EAM (force field) run on CoPdNi in P3m1 finished: volume = 12.6 Å³ per atom
GGA-PBE run on PdRh in P4/mmm, 1 + 1 superlattice finished: volume = 14.7 Å³ per atom
GGA-PBEsol run on trigonal SnCdNP in P3m1, no. 156 finished: volume = 19.8 Å³ per atom
GGA-PBEsol run on monoclinic Al2GaInO6 in Pm, no. 6, (2+2) SL finished: volume = 10.7 Å³ per atom
GGA-PBE run on orthorhombic VTa in Cmmm, no. 65, (1+1) SL finished: volume = 16.1 Å³ per atom
PET-OMat-S (machine-learned potential) run on BaTiO3 in Amm2 finished: volume = 13.6 Å³ per atom; vs measured: volume 12.87 Å³/atom (diffraction)
GGA-PBE run on tetragonal Zn4S2TeSe in I-42m, no. 121 finished: volume = 23.4 Å³ per atom
PET-OMAD-S (machine-learned potential) run on hexagonal AuLuGe in P63mc, no. 186 finished: volume = 19.5 Å³ per atom; vs measured: volume 19.68 Å³/atom (diffraction)
Stillinger-Weber (force field) run on tetragonal Zn2SSe in P-4m2, no. 115 finished: volume = 21.5 Å³ per atom
PBE+SOC run on PbFCl-type BaFBr finished: volume = 26.3 Å³ per atom; vs measured: volume 25.20 Å³/atom (diffraction)
SevenNet-l3i5 (machine-learned potential) run on trigonal GaInAl2P2As2 in P3m1, no. 156, (3+3) SL finished: volume = 23.5 Å³ per atom
PET-OMat-S (machine-learned potential) run on fluorite-type nickel disilicide finished: volume = 13.3 Å³ per atom; vs measured: volume 13.17 Å³/atom (diffraction)